- In4PAsSb2 (Pmm2), -0.5% biaxial strain in the (001) plane: PBEsol (remark: without LO-TO splitting) highest zone-center phonon 281 cm-1
- BaSrPt2Ge6 (Amm2), -1.5% uniaxial strain along [001], other dimensions held: PET-MAD-S 1.6 (machine-learned potential) (remark: without LO-TO splitting) highest zone-center phonon 221 cm-1
- Lu3S2 (R-3m): PBEsol (remark: without LO-TO splitting) highest zone-center phonon 300 cm-1
- ScAu5 (F-43m): LDA (remark: without LO-TO splitting) highest zone-center phonon 286 cm-1
- Ni2SiO4 (Fd-3m), +1.6% biaxial strain in the (110) plane: rigid-ion Morse (force field) (remark: without LO-TO splitting) highest zone-center phonon 870 cm-1 [measured: unstrained Ni2SiO4 (spinel, Fd-3m): highest zone-centre phonon = 849 cm⁻¹ (Raman)]
- tetragonal SrHfO3 (I4/mcm), +1% biaxial strain in the (001) plane: r²SCAN (remark: without LO-TO splitting) highest zone-center phonon 824 cm-1
- Pb2O3 (P21/c), at 12 GPa: PBEsol (remark: without LO-TO splitting) highest zone-center phonon 613 cm-1
- WMo3Se8 (P-6m2), +1.5% uniaxial strain along [11-20], other dimensions held: r2SCAN+D3(BJ) (remark: without LO-TO splitting) highest zone-center phonon 354 cm-1
- InAl3As3Bi (P3m1): GFN1-xTB (tight binding) (remark: without LO-TO splitting) highest zone-center phonon 322 cm-1
- Ni2AuSn2 (P3m1), at 9 GPa: PBEsol (remark: without LO-TO splitting) highest zone-center phonon 270 cm-1
- Zr5Te (Cmmm), at 8 GPa: HISS (remark: without LO-TO splitting) highest zone-center phonon 220 cm-1
- Mg2CdZnO4 (P-4m2): r²SCAN (remark: without LO-TO splitting) highest zone-center phonon 629 cm-1
- SrZrN2 (P4/nmm): PBEsol (remark: without LO-TO splitting) highest zone-center phonon 729 cm-1
- BaVAsO6 (P312): PET-OMAD-S (machine-learned potential) (remark: without LO-TO splitting) highest zone-center phonon 699 cm-1
- B5N3PAs (Imm2): PET-OMAD-S (machine-learned potential) (remark: without LO-TO splitting) highest zone-center phonon 1008 cm-1
- Cd4Zn3S5Te2 (R3m), -1% biaxial strain in the (0001) plane: PBEsol (remark: without LO-TO splitting) highest zone-center phonon 320 cm-1
- Si7Sn (I-42m): PBEsol (remark: without LO-TO splitting) highest zone-center phonon 499 cm-1
- RbBa2TaO5 (Immm), +0.8% biaxial strain in the (010) plane: PBEsol (remark: without LO-TO splitting) highest zone-center phonon 667 cm-1
- Cd4Hg2STe5 (P3m1): PET-OMat-S+D3(BJ) (machine-learned potential) (remark: without LO-TO splitting) highest zone-center phonon 260 cm-1
- orthorhombic BaTiO3, +3% shear strain between [010] and [001]: PBEsol (remark: without LO-TO splitting) highest zone-center phonon 527 cm-1 [measured: unstrained BaTiO3 (Amm2): highest zone-centre phonon = 532 cm⁻¹ (Raman scattering)]
- BeZn2CdTe4 (P-42m): PBEsol (remark: without LO-TO splitting) highest zone-center phonon 418 cm-1
- CsNbO3 (R3m): r2SCAN+D3(BJ) (remark: without LO-TO splitting) highest zone-center phonon 670 cm-1
- rutile SnO2 (P42/mnm), +1.5% biaxial strain in the (100) plane, other dimensions held: PBEsol (remark: without LO-TO splitting) highest zone-center phonon 698 cm-1 [measured: unstrained SnO2 (rutile, P42/mnm): highest zone-centre phonon = 776 cm⁻¹ (single crystal, B2g, Raman)]
- CsKBrI (R3m): r²SCAN (remark: without LO-TO splitting) highest zone-center phonon 112 cm-1